First-principles data

formula  symmetry  case  functional  remark  result  lab value
MoNi2Si2  Pbcm  -  PET-MAD, harmonic, on a structure that the potential relaxed and DFT didn't  -  lowest Γ-point optical phonon frequency from a machine-learned potential (negative if imaginary) -90 cm-1; ω_max(Γ) (MLIP, no LO-TO splitting) 535 cm-1; MLIP-predicted frequency of the softest cell-doubling mode (negative for an unstable mode) -94 cm-1; most negative phonon frequency (MLIP, 0 if no imaginary modes) -94 cm-1; highest phonon frequency from a machine-learned interatomic potential 535 cm-1  -
TaRh₃Ge₃ (tantalum rhodium germanide)  Pnma  -  DFT-r2SCAN  -  formation enthalpy -0.34 eV per atom  -
Sr₃As₄O₁₂Cl₂(0001) slab  P3̄  -  r2SCAN+rVV10  -  surface energy 0.08 J/m^2  -
BaFe₂O₃(OH)₂·9H₂O  P1̄  -  r2SCAN+U+rVV10  -  formation enthalpy -1.27 eV per atom  -
KSr₂Ni₂O₆ (potassium strontium nickel oxide)  P1  -  r2SCAN+U  -  rigidity modulus 59 GPa; elastic modulus (E) 149 GPa  -
Hf3WN6  Ia-3  -  r2SCANh  -  calculated band gap 1.95 eV  -
RuIr₂O₇ (ruthenium iridium oxide)  P4₂/mmc  -  r2SCAN+rVV10  -  volume 12.1 Å3/atom  -
LaVF₇ (lanthanum vanadium fluoride)  P1̄  -  r2SCAN+U+rVV10  the magnetic order is undecided  maximum local magnetic moment 0.76 Bohr magnetons; saturation magnetic polarisation Js 0.11 T; energy of the lowest non-ferromagnetic order relative to the ferromagnetic state 0.0 meV per magnetic atom  -
MgMn₂MoO₆ (magnesium manganese molybdenum oxide)  P1  -  r2SCAN+U  -  magnetic moment per atom 0.00 μB/atom  -
La₄Mo₆O₁₉ (lanthanum molybdenum oxide)  I23  double counting: following, bands: r2scan, kelvin: 600  r2SCAN+DMFT at 600 K, paramagnetic  -  DMFT-calculated electronic gap of the paramagnet 0.0 eV; largest PM-state long-lived site magnetic moment along one axis calculated with DMFT 0.34 Bohr magnetons; largest DMFT instantaneous local moment m_inst along the spin quantisation axis 1.58 Bohr magnetons  -
Na₂MgSc₂Te₅ (sodium magnesium scandium telluride)  P3m1  (112̄0) face  DFT-r2SCAN  -  surface energy 0.53 J/m^2  -
Ni₂HfO₄ (nickel hafnium oxide)  P4/nmm  -  r2SCAN+U  -  maximum local magnetic moment 1.66 Bohr magnetons; saturation magnetic polarisation Js 0.00 T; energy of the lowest non-ferromagnetic order relative to the ferromagnetic state -71 meV per magnetic atom  -
ReBO₄  I4₁/amd  -  DFT-HSE06  -  magnetic moment per atom 0.00 μB/atom  -
K₂Pb₂O₃ (potassium lead oxide)  I2₁3  light: 450, lifetime: 1, gap: HSE06, bands: semilocal  HSE06, with r2SCAN's spin-orbit correction  -  calculated absorber band gap in the cell 1.66 eV  -
strontium peroxide  I4/m  -  DFT-r2SCAN  -  volume 19.1 Å3/atom  SrO2 (I4/mmm): volume = 13.76 Å³/atom (diffraction)
IrO₃F  Imma  -  r2SCAN+rVV10  the magnetic order is undecided  maximum local magnetic moment 0.56 Bohr magnetons; saturation magnetic polarisation Js 0.18 T; absolute spin polarisation at the Fermi level 15 %; energy of the lowest non-ferromagnetic order relative to the ferromagnetic state -1 meV per magnetic atom  -